Calculated properties

DFT-PBEsol run on Nb3Ru, (010) thin film, t_film ≈ 9 Å, surface ∥ parent {110}_cubic, outermost Nb → Ta finished: mean nearest-neighbor separation = 2.675 Å, thickness t measured between outermost atomic centres = 6.767 Å, distance from a substituent to the closest unsubstituted atom of the slab = 2.634 Å
BEEF-vdW run on RhAsTe [Pca21], (010) surface, 12.3 Å film finished: IP = 5.1 eV
DFT-PBEsol run on FeCo6P4 [P-6m2, hexagonal], Vac_Co⁰ (4-fold site), 33-atom host supercell (remark: not the ground state) finished: mean radial shift ⟨Δr⟩ of the defect's first neighbours (negative if inward) = -0.040 Å, displacement d_max of the most displaced host atom = 0.484 Å
DFT-PBEsol run on Ag2Se (silver selenide) [Pnma, orthorhombic], (010) surface plane, 4.8 Å thick film finished: IP = 5.6 eV
PBEsol+D3 run on MgZn5SeTe5 [P1, triclinic], Bi_Zn (site 1 of 5), substituted fraction x = 1/10 (remark: doubtful: it includes the strain energy of another functional's geometry) finished: ΔE_sub = 2.0 eV
OFR2 run on In3AsSb2 [Cmc2_1, orthorhombic] (remark: doubtful: it includes the strain energy of another functional's geometry) finished: formation energy per atom = -0.1 eV per atom
SevenNet-0 (machine-learned potential) run on CaIrO3-type magnesium metagermanate(110) slab, 10.8 Å thick film finished: specific surface energy = 1.3 J m-2
hybrid DFT (HSE06) run on Cd3HgS3Se [Cm], Ga substituting for Hg, 1 in 4 finished: theoretical largest eigenvalue gap in the neighborhood of the Fermi level = 1.030 eV, theoretical energy of the lowest unoccupied state relative to the highest occupied state = 0.000 eV
DFT (r2SCAN) run on TaPO5 [P4/nmm, tetragonal] finished: formation energy per atom = -2.8 eV per atom
MS-B86bl run on CaCu2Zn3 [P6/mmm] finished: mean density of states in a window of roughly ±0.4 eV centred on E_F = 0.422 states/eV per atom
AM05 run on BaCrP2O7 [P-1, triclinic], Ba_i⁰, 44-atom host supercell finished: theoretical energy of the lowest unoccupied state relative to the highest occupied state = 0.220 eV
hybrid DFT (HSE06) run on Li2ZrO3 (lithium zirconate) [Cmmm, orthorhombic], (010) surface plane, 9.5 Å thick film finished: theoretical band gap = 5.4 eV [experiment: bulk Li2ZrO3 (C2/c): smallest direct gap 5.5 eV (powder, UV-vis diffuse reflectance)]
hybrid DFT (HSE06) run on NiBi2F8, free-standing 2D crystal finished: theoretical largest eigenvalue gap in the neighborhood of the Fermi level = 5.238 eV, theoretical energy of the lowest unoccupied state relative to the highest occupied state = 5.238 eV, largest atomic spin magnetic moment = 1.797 μB
DFT (LDA) run on CoSe2 (cobalt diselenide), (001) thin film, thickness ~10 Å, Te replacing the outermost Se atoms finished: WF = 5.0 eV
HSE12s run on Sn3Si4C3 [P1, triclinic], O_i⁰, 30-atom host supercell finished: mean density of states in a window of roughly ±0.4 eV centred on E_F = 0.129 states/eV per atom
DFT (r2SCAN) run on La4Au3Ag [Pm, monoclinic] finished: length of lattice vector a = 5.937 Å, b-axis lattice constant = 4.896 Å, lattice constant c = 7.665 Å
DFT (LDA) run on Cs2NiAs2 [C2/c], P substituting for As, 1 in 12 finished: theoretical largest eigenvalue gap in the neighborhood of the Fermi level = 0.467 eV, theoretical energy of the lowest unoccupied state relative to the highest occupied state = 0.467 eV
DFT-PBEsol run on ScTi2InC [P4/mmm], neutral In vacancy, 30-atom cell, from the pure elements finished: formation energy E_f = 4.1 eV
hybrid DFT (HSE06) run on Sc4BiSe3 [Pmmm, orthorhombic], Bi_Se⁰ (site 1 of 2), pure-element reservoirs, 32-atom supercell (remark: doubtful: it includes the strain energy of another functional's geometry) finished: formation energy E_f = 2.1 eV
MS0 run on Y2Sc2Cu4O4Te3Se [I4mm, tetragonal] finished: electron effective mass m* = 1.24 m₀
DFT-PBEsol run on La2Sc2Sb2P(100) slab [I4/mmm, tetragonal], 4.8 Å thick film finished: theoretical band gap = 0.0 eV
mBEEF run on Ni3CuS8 [R-3, rhombohedral], Vac_S⁰ (next to 3 Ni and 1 S), 24-atom host supercell finished: mean density of states in a window of roughly ±0.4 eV centred on E_F = 0.562 states/eV per atom
hybrid DFT (HSE06) run on ScPt2In, (110) thin film, thickness ~9 Å, Al replacing the outermost In atoms finished: theoretical band gap = 0.0 eV
r2SCAN+D3(BJ) run on In7GeN6As2 [Pmm2], far pair finished: mean density of states in a window of roughly ±0.4 eV centred on E_F = 0.110 states/eV per atom